Simulation summary

Formula; Symmetry; System; Method; Remark; Calculated band gap E_g [eV]; experimental value
Ag2TaNbO6; R3; -1% biaxial strain in the (0001) plane; HSE06@PBE; -; 3.53; -
wurtzite CdSe; P63mc; -; r²SCAN0; -; 2.70; band gap = 1.74 eV (hexagonal)
cubic SrTiO3; Pm-3m; +2% uniaxial strain along [110], other dimensions held; DFT-PBE; -; 1.75; unstrained SrTiO3 (cubic perovskite, Pm-3m): band gap = 3.2 eV
Pb2TiS4Se2; P-3m1; fixed TiSn2S4Se2 cell; PBE+D3(BJ); -; 0.00; -
SnS2; -; two-dimensional (2D) nanosheet; HSEsol; -; 2.42; -
MnB2; P6/mmm; ε_biax = -3.6% in the (11-20) plane, all other strains zero; optB88-vdW; not the ground state; 0.00; unstrained MnB2 (P6/mmm): band gap = 0 eV (a metal, no gap)
Ga4PAs3; Amm2; -; HSE06@PBE; -; 1.20; Ga4PAs3 (alloy, F-43m): band gap = 1.72 eV (film, photoluminescence)
CsI; Fm-3m; -; HSE06@PBE; -; 4.94; CsI (Pm-3m): band gap = 6.2 eV
SiGe; Ama2; -; DFT-r2SCAN; -; 0.66; Si0.5Ge0.5 (alloy, amorphous): optical gap = 1.43 eV (film, hydrogenated a-Si,Ge:H, about 50 at.% Ge, magnetron sputtered, Tauc plot)
zinc-blende CdS; F-43m; -; PBE0@PBE; -; 2.61; band gap = 2.42 eV (sphalerite, 298 K)
Ge2Sb2Te5; Cm; +2.4% uniaxial strain along [010]; HSEsol; -; 0.00; unstrained Ge2Sb2Te5 (amorphous): optical gap = 0.7 eV (optical absorption)
TiN; P63/mmc; -; DFT-PBE; -; 0.00; TiN (phase not stated): band gap = 0 eV (metallic, no gap)
NaNbN2; R-3m; -; GW (G0W0@PBE); -; 1.62; -
VNiLa2O6; P4/mmm; -; DFT-PBE; -; 0.00; -
K5Cl4I; R-3m; external pressure of 4 GPa; LAK; -; 4.50; -
Rh2O3; R-3c; -; HSE06@PBE; -; 2.15; band gap = 1.4 eV (I)